DFT results

With MACE-MPA-0 (machine-learned potential), we obtain for Hf2Zr2TiN5 (R-3m) a volume of 11.5 Å³ per atom.
With MACE-MPA-0 (machine-learned potential), we obtain for rhombohedral ordered Na0.5Li0.5BiO3 (R3) a volume of 13.1 Å³ per atom.
Calculations on GaIn3O6 (Pm) (+2% uniaxial strain along [100]) with DFT (PBEsol) yield a volume of 12.5 Å³ per atom.
With PET-OMat-S (machine-learned potential), we obtain for monoclinic CCrNTi (Cm) (+1.2% [010] uniaxial strain) a volume of 9.5 Å³ per atom.
With PET-OMat-S (machine-learned potential), we obtain for cubic CuGaSi (F-43m) a volume of 16.2 Å³ per atom.
With DFT-LDA, we obtain for orthorhombic SiTi (Cmmm) (-3% [001] uniaxial strain) a volume of 13.7 Å³ per atom.
With r2SCAN meta-GGA, we obtain for BeAl2CSi (P3m1) (at 3 GPa) a volume of 14.2 Å³ per atom.
With r2SCAN meta-GGA, we obtain for cubic Pt (Fm-3m) a volume of 15.3 Å³ per atom. In experiments on Pt (Fm-3m), the volume is 15.08 Å³/atom (diffraction).
Calculations on orthorhombic B4Ru (Pnnm) with PET-OMAD-S (machine-learned potential) yield a volume of 8.1 Å³ per atom.
With DFT (PBE), we obtain for monoclinic Al2GaN3 (Cm) (ordered Cm structure with 39% unlike-atom pairs) a volume of 11.0 Å³ per atom.
Calculations on tetragonal CaS2Se2Sn3 (P4/mmm) with DFT-LDA yield a volume of 24.2 Å³ per atom.
Calculations on orthorhombic CsGaOSe (Pmm2) (external pressure of 1.5 GPa) with MACE-MPA-0 (machine-learned potential) yield a volume of 25.3 Å³ per atom.
Calculations on orthorhombic Co2NiSc2 (Cmce) with DFT (PBE) yield a volume of 15.1 Å³ per atom.
With PET-OMat-S+D3(BJ) (machine-learned potential), we obtain for rhombohedral AgCu7O4 (R-3m) (-4.5% [1-100] uniaxial strain) a volume of 13.2 Å³ per atom.
With DFT (PBEsol), we obtain for trigonal Mo2N3W (P-3m1) (-1% [1-100] uniaxial strain) a volume of 9.8 Å³ per atom.
Calculations on rhombohedral ordered Cs0.5Li0.5Cl0.5Br0.5 (R3m) (external pressure of 0.5 GPa) with PET-OMat-S+D3(BJ) (machine-learned potential) yield a volume of 28.3 Å³ per atom.
With DFT (PBE), we obtain for YGaO3 (R3c) a volume of 11.7 Å³ per atom.
Calculations on cubic Ca3Cl3N (Pm-3m) (external pressure of 0.5 GPa) with PET-MAD-S 1.6+D3(BJ) (machine-learned potential) yield a volume of 21.6 Å³ per atom.
Calculations on orthorhombic AuInSe (Cmme) with DFT (PBE) yield a volume of 34.8 Å³ per atom.
With RPBE, we obtain for trigonal ordered Cd0.25Mg0.75S0.5Se0.5 (P3m1) (external pressure of 8 GPa) a volume of 23.6 Å³ per atom.
With DFT (PBE), we obtain for orthorhombic LaO4Ta (biaxially strained by +1% in the (001) plane) a volume of 14.0 Å³ per atom. Measurements on unstrained LaO4Ta (Cmc21) find a volume of 13.61 Å³/atom (diffraction).
With PBE+D3(BJ), we obtain for trigonal BP2Sb (P3m1) a volume of 16.6 Å³ per atom.
With PET-OMAD-S (machine-learned potential), we obtain for rhombohedral As2CaGa2 (R-3m) (+1% [11-20] uniaxial strain) a volume of 22.7 Å³ per atom.
Calculations on tetragonal ordered BaZr0.5Ti0.5O3 (P4mm) (biaxially strained by -1% in the (001) plane) with rigid-ion Morse (force field) (remark: doubtful) yield a volume of 13.6 Å³ per atom.